Calculated properties

Ti2V2Si3Ge [Pmm2], -1.5% uniaxial strain along [001] by DFT-PBEsol → D(E) averaged from about 0.2 eV below to about 0.2 eV above EF 0.637 states/eV per atom, E(ε) − E(0) 1.643 meV per atom, uniaxial stress σ (positive in tension) -2.497 GPa
calcium osmium sulfide (CaOsS3) [Pm-3m] by TPSS → D(E) averaged from about 0.2 eV below to about 0.2 eV above EF 0.789 states/eV per atom, spin polarization P close to the Fermi level 7.56 %, maximum local spin moment 1.390 μB
CuZr [R-3m] by DFT (LDA) (remark: doubtful: it includes the strain energy of another functional's geometry) → energy relative to the Cm phase 339.6 meV per atom
MgTiO3 [I4/mcm] by DFT (LDA) → ω_max(Γ) of the simulation cell 903.4 cm⁻¹
TiSiO4 [Cmmm], +0.5% biaxial strain in the (001) plane by rigid-ion Morse (force field) → E(ε) − E(0) 0.636 meV per atom, mean in-plane stress (negative in compression) 2.141 GPa
As7Ga8P [Cm], +1.8% shear deformation between [001] and [010] by GFN1-xTB (tight binding) → E(ε) − E(0) 0.760 meV per atom, shearing stress 0.577 GPa
zinc-blende AlAs, -0.75% (001) biaxial strain by PBE+D3(BJ) → V/N 22.6 Å³/atom; vs expt.: unstrained AlAs (F-43m): volume = 22.67 Å³/atom (diffraction)
L12 Ni3Sn [Pm-3m] by DFT-PBE → Voigt-Reuss-Hill Poisson ratio ν_VRH 0.296, polycrystalline P-wave velocity 5.341 km/s, polycrystalline shear wave velocity 2.876 km/s, θD from elastic constants 406.2 K
CGeTa2 [R-3m] by PET-MAD-S 1.6 (machine-learned potential) (remark: without LO-TO splitting) → maximum zone-center phonon frequency (no LO-TO splitting) 629 cm⁻¹
GeO4Te [Cmmm] by DFT-PBE → mh* (harmonic average over directions) 0.550 m0
B2 RuTa by DFT-r2SCAN → heat of formation -0.31 eV per atom
GaAl2N3 [Cm], Cm order with 50% unlike pairs by DFT-PBE → E − E(Cm order, 39% unlike pairs) -1.575 meV per atom